crystal; space group; case; functional; result; measured
MnPd2Ga; Fm-3m, No. 225; -; r²SCAN; net magnetization 1.09 Bohr magnetons per atom; -
geikielite (MgTiO3); -; -; PBEsol; "second-order elastic constant C44 80.26 GPa; polycrystalline Poisson's ratio ν (Hill average) 0.281; polycrystalline longitudinal sound velocity 8.633 km/s; S-wave velocity of the polycrystalline material 4.768 km/s; Θ_D (elastic) 729.0 K"; longitudinal speed of sound 8.38 km/s (ilmenite structure, polycrystal), transverse speed of sound 4.49 km/s (ilmenite structure, polycrystal), Debye temperature 687 K (from elastic constants, from the density and sound velocities measured by Liebermann)
CaZnSi2N4; I-4, No. 82; -; PET-MAD-S 1.6 (machine-learned potential); "second-order elastic constant C44 135.4 GPa; polycrystalline Poisson's ratio ν (Hill average) 0.280; polycrystalline longitudinal sound velocity 8.310 km/s; S-wave velocity of the polycrystalline material 4.593 km/s; Θ_D (elastic) 680.0 K"; -
Hf2NbN; Cmmm; -; HISS; "D(E) averaged from about 0.2 eV below to about 0.2 eV above E_F 0.342 states/eV per atom; average Fermi velocity 5.179 10⁵ m/s"; -
AsF4; P1, No. 1; at p = 6 GPa; MACE-MPA-0+D3(BJ) (machine-learned potential); atomic volume 12.2 Å³ per atom; -
Ti2NiPd5; I4/mmm, No. 139; -; PET-OMat-S (machine-learned potential); bulk elastic modulus 177 GPa; -
Cr2AlB; P63/mmc; +0.8% uniaxial strain along [11-20]; r²SCAN; "D(E) averaged from about 0.2 eV below to about 0.2 eV above E_F 0.784 states/eV per atom; energy relative to the unstrained structure 0.489 meV/atom; longitudinal stress in uniaxial tension (+) or compression (−) 1.998 GPa"; -
LaAuS3; P21/m, No. 11; -; r²SCAN; mean shortest distance from S to any other atom 2.373 Å; -
NaVNiAs2; I-4m2, No. 119; -; PBEsol; "density 5.327 g/cm3; average distance from each atom to its closest neighbor 2.532 Å; lattice parameter along the a axis 3.830 Å; unit-cell edge length c 12.01 Å; ⟨d_NN⟩ (Na site, 20-fold coordination) 3.446 Å"; -
Al3P2As; I-4m2, No. 119; biaxially strained by +0.5% in the (110) plane; PET-OMat-S (machine-learned potential); "energy relative to the unstrained structure 0.391 meV/atom; mean biaxial stress (tension positive) 0.582 GPa"; -
ZrTiCu; Imma, No. 74; -; r²SCAN; "D(E) averaged from about 0.2 eV below to about 0.2 eV above E_F 1.467 states/eV per atom; direction-averaged ω_p 3.385 eV; direction-averaged ρλ 11.02 10⁻¹⁶ Ω m²"; -
Li2PtH4; I4/mmm, No. 139; -; LDA; ΔE_f -0.52 eV per atom; -
rhombohedral BiAlO3; R3c, No. 161; -; LDA; atomic volume 10.6 Å³ per atom; -
LuOsH6; R-3m, No. 166; -; MACE-MPA-0 (machine-learned potential); atomic volume 7.8 Å³ per atom; -
CdHfN2; R-3m, No. 166; biaxially strained by +0.8% in the (0001) plane; LDA; atomic volume 12.2 Å³ per atom; -
Cs3KAuCl3; P4/mmm; -; MACE-MPA-0 (machine-learned potential); "Hill shear modulus 6.17 GPa; VRH-averaged elastic modulus E 16.02 GPa; maximum phonon frequency at Γ (simulation cell) 123.6 cm-1; formation energy referenced to the Pm-3m phases of K4AuCl3 and Cs4AuCl3 12.75 meV/atom; polycrystalline Poisson's ratio ν (Hill average) 0.298; polycrystalline longitudinal sound velocity 2.430 km/s"; -